First-principles data

When the (100) facet of Cu<sub>3</sub>Ni<sub>2</sub> in C2/m, monoclinic (10.8 Å thick layer) is calculated with r2SCAN+rVV10, the D(E) averaged from about 0.2 eV below to about 0.2 eV above E<sub>F</sub> is 1.035 states/eV per atom.
When Ga incorporated on the Zn sublattice (GaZn) (site 5 of 6) in ordered Mg<sub>0.25</sub>Zn<sub>0.75</sub>O in P3m1, trigonal (sublattice concentration 1/18) is calculated with PET-OMat-S (machine-learned potential), the substitutional energy is -0.21 eV.
When a neutral S vacancy (VS) in NbSSe in P-6m2, hexagonal (relative to the pure elements, supercell of 24 atoms) is calculated with PBE+D3(BJ), the formation energy is 2.84 eV.
When ordered Na<sub>0.25</sub>Li<sub>1.75</sub>O in P-43m, cubic is calculated with PBE, the ΔE<sub>f</sub> is -1.72 eV/atom.
When the (010) facet of ordered Mg<sub>0.25</sub>Cd<sub>0.25</sub>Zn<sub>0.5</sub>S in Cm, monoclinic (7.8 Å thick layer) is calculated with r2SCAN, the average nearest-neighbor distance is 2.325 angstrom, the geometric slab thickness excluding atomic radii is 6.583 angstrom and the shortest interatomic distance is 2.246 angstrom.
When a sheet of β-GaSe in P63/mmc (1 layer) is calculated with PBE+D3(BJ), the electron affinity (EA) is 3.79 eV. In experiments on GaSe (phase not stated), the electron affinity is 3.35 eV.
We ran PBEsol on the (110) facet of CdLi<sub>3</sub> in Fm-3m, cubic (11.6 Å thick layer) and found that its average nearest-neighbor distance is 2.781 angstrom, its geometric slab thickness excluding atomic radii is 9.499 angstrom and its shortest interatomic distance is 2.726 angstrom.
When La substituting for Sr in SrHfC3N6 in R3 (1 in 4) is calculated with PBE (remark: doubtful: it includes the strain energy of another functional's geometry), the substitutional energy is 1.27 eV.
When a sheet of Sb2Se2Te in R3m (2 layers) is calculated with PBE+D3(BJ), the energy of cleavage is 0.48 J m⁻².
When CoAuTl2Al2 in R-3m is calculated with PBEsol, the D(E) averaged from about 0.2 eV below to about 0.2 eV above E<sub>F</sub> is 0.562 states/eV per atom.
We ran PBEsol on the (010) facet of Hf<sub>4</sub>CN in Cmmm, orthorhombic (11.3 Å thick layer) and found that its average nearest-neighbor distance is 2.213 angstrom, its geometric slab thickness excluding atomic radii is 10.38 angstrom and its shortest interatomic distance is 2.177 angstrom.
When a nanosheet of rucklidgeite (Bi<sub>2</sub>PbTe<sub>4</sub>) (1L nanosheet) is calculated with r2SCAN+rVV10, the electron affinity (EA) is 4.29 eV.
We ran SCAN on a nanosheet of SnHfS<sub>3</sub>Se (remark: doubtful) and found that its E<sub>vac</sub> − E<sub>VBM</sub> is 6.45 eV.
We ran PBEsol on the (100) facet of zircon (ZrSiO<sub>4</sub>) (9.9 Å thick layer) and found that its E<sub>vac</sub> − E<sub>VBM</sub> is 7.50 eV.
We ran PBEsol on the (100) facet of stishovite (SiO<sub>2</sub>) in P4<sub>2</sub>/mnm, tetragonal (4.2 Å thick layer) and found that its computed minimum direct band gap is 4.752 eV. Experimentally, bulk SiO2 (P42/mnm) has an optical gap of 8.75 eV (single crystal, 290 K, optical absorption threshold).
When the (110) facet of zinc-blende CdS (10.3 Å thick layer) is calculated with LDA, the E<sub>vac</sub> − E<sub>VBM</sub> is 6.14 eV. As measured, CdS (phase not stated) has an ionisation energy of 6.7 eV (single crystal, (110) face, 1x1 surface).
We ran PBEsol on Ba incorporated on the K sublattice (BaK) in KBr in R-3m, rhombohedral (12.5% Ba-doped, under -2.4% (111) epitaxial strain) and found that its computed widest gap in the density of states around E<sub>F</sub> is 4.124 eV and its computed E<sub>LUMO</sub> − E<sub>HOMO</sub> is 0.000 eV. In experiments on undoped KBr (rock-salt, Fm-3m), the band gap is 7.5 eV (approximate).
We ran LDA on the (11-20) facet of R8 Si (H-terminated 7.1 Å slab) and found that its electron affinity (EA) is 3.65 eV.
When Hg incorporated on the Na sublattice (HgNa) (site 3 of 3) in BiNa<sub>3</sub>O<sub>4</sub> in P2/c, monoclinic (sublattice concentration 1/12) is calculated with PBEsol, the substitutional energy is 2.60 eV.
When a slab model of the (10-10) surface of CV<sub>2</sub> (thickness ~10 Å, Ta replacing the outermost V atoms) is calculated with PBEsol, the average nearest-neighbor distance is 2.010 angstrom, the separation of the outermost nuclei along the surface normal is 8.988 angstrom and the nearest-neighbour distance from a substitution site to the rest of the slab is 2.064 angstrom.
When N incorporated on the O sublattice (NO) (next to 1 Hf and 2 Ti) in HfGeZrTiO<sub>8</sub> in Pm, monoclinic (x_N = 6.25%) is calculated with HSE06, the computed E<sub>LUMO</sub> − E<sub>HOMO</sub> is 2.411 eV, the total spin moment per cell is 1 Bohr magnetons and the largest atomic spin magnetic moment is 0.570 Bohr magnetons.
We ran PBE on neutral S on the Se site (SSe) (next to 1 Hf and 2 Zr) in a sheet of ZrHf<sub>2</sub>S<sub>3</sub>Se<sub>3</sub> (relative to the pure elements, supercell of 27 atoms) (remark: doubtful: it includes the strain energy of another functional's geometry) and found that its formation energy is -0.36 eV.
We ran LDA on InCuGe<sub>2</sub>O<sub>6</sub> in R3, rhombohedral (remark: doubtful: it includes the strain energy of another functional's geometry) and found that its ΔE<sub>f</sub> is -1.71 eV/atom.
When the (110) facet of PbCl2-type YbH<sub>2</sub> (4.4 Å thick layer) is calculated with r2SCAN (remark: 4f levels left out), the E<sub>vac</sub> − E<sub>VBM</sub> is 4.63 eV.